DFT results

[rev-vdW-DF2] 1T-CrTe2 [P-3m1, no. 164]: volume = 25.2 Å3/atom
[r2SCAN] orthorhombic Cd2SnO4: volume = 12.7 Å3/atom [measured: volume = 12.51 Å³/atom (diffraction)]
[PBE] scandium indium aluminum nitride ScInAlN3 [Cc, no. 9]: volume = 13.5 Å3/atom
[PET-OMAD-S+D3(BJ) (machine-learned potential)] orthorhombic CsPbBr3 [Pnma, no. 62]: volume = 34.3 Å3/atom [measured: volume = 39.66 Å³/atom (293 K, diffraction)]
[PBE+D3(BJ)] brucite MgH2O2 [P-3m1, no. 164]: volume = 8.0 Å3/atom [measured: volume = 8.20 Å³/atom (diffraction)]
[MACE-MPA-0 (machine-learned potential)] thallium tantalum niobium selenide Tl6TaNbSe8 [P-43m, no. 215]: volume = 31.1 Å3/atom
[PBE+D4] In2TeSe [R3m, no. 160]: volume = 32.1 Å3/atom
[PBE] LiC [Immm]: volume = 11.7 Å3/atom [measured: volume = 11.99 Å³/atom (diffraction)]
[r2SCAN] cubic BAs [F-43m, no. 216]: volume = 13.7 Å3/atom [measured: volume = 13.63 Å³/atom (diffraction)]
[PBE] zirconium titanium nitride ZrTiN2 [R-3m, no. 166]: volume = 10.9 Å3/atom
[PBE] niobium silicide NbSi [Fm-3m, no. 225]: volume = 17.0 Å3/atom
[PBEsol] lanthanum rhodium tin antimonide La3Rh3Sn2Sb [Amm2, no. 38]: volume = 22.2 Å3/atom
[PBEsol] Al2B3P5 [Cm, no. 8]: volume = 14.7 Å3/atom
[PET-OMat-S (machine-learned potential)] manganese cobalt iridium silicide Mn4Co3IrSi4 [Pm, no. 6]: volume = 12.5 Å3/atom
[PET-MAD-S 1.6+D3(BJ) (machine-learned potential)] LuF3 [P-3c1]: volume = 10.8 Å3/atom
[PBE] tin silicide Sn7Si [P-43m, no. 215]: volume = 34.4 Å3/atom
[LDA] HfTiZrNbO8 [P2, no. 3]: volume = 12.8 Å3/atom
[rev-vdW-DF2] SnSb2Te4 [R-3m]: volume = 32.6 Å3/atom [measured: volume = 31.94 Å³/atom (diffraction)]
[optB88-vdW] Na4Cl3F [Pm-3m]: volume = 20.4 Å3/atom
[PBEsol+D3(BJ)] Se [Pm-3m]: volume = 20.9 Å3/atom [measured: Se (P21/c): volume = 29.81 Å³/atom (299 K, diffraction)]
[PET-OMat-S (machine-learned potential)] SnSiC2 [P3m1, no. 156]: volume = 13.4 Å3/atom
[r²SCAN+rVV10] rucklidgeite (PbBi2Te4): volume = 34.9 Å3/atom
[LDA] scheelite-type PbWO4 [I41/a, no. 88]: volume = 14.1 Å3/atom [measured: volume = 15.28 Å³/atom (diffraction)]
[PBEsol] CsCl-type ThAs: volume = 23.4 Å3/atom [measured: ThAs (Fm-3m): volume = 26.62 Å³/atom (diffraction)]
[PBEsol] Mg3ZnTe2Se2 [Cmmm, no. 65]: volume = 22.6 Å3/atom
[PBE] Si2Ge3C3 [R3m, no. 160]: volume = 14.1 Å3/atom
[PET-MAD-S 1.6 (machine-learned potential)] vacancy-ordered double perovskite Rb2PtI6: volume = 40.5 Å3/atom [measured: volume = 39.20 Å³/atom (diffraction)]
[PBEsol] ZrAl [P4/mmm]: volume = 18.8 Å3/atom
[AM05] ScInGa3AlN6 [Cm, no. 8]: volume = 12.5 Å3/atom
[r²SCAN+D3(BJ)-ATM] tin platinum selenide SnPtSe4 [C2/m, no. 12]: volume = 24.5 Å3/atom
[PBE] Ti-W-Cu compound TiWCu2 [P4mm, no. 99]: volume = 14.3 Å3/atom
[PET-MAD-S 1.6 (machine-learned potential)] cadmium mercury telluride Cd3HgTe4 [P-43m, no. 215]: volume = 35.3 Å3/atom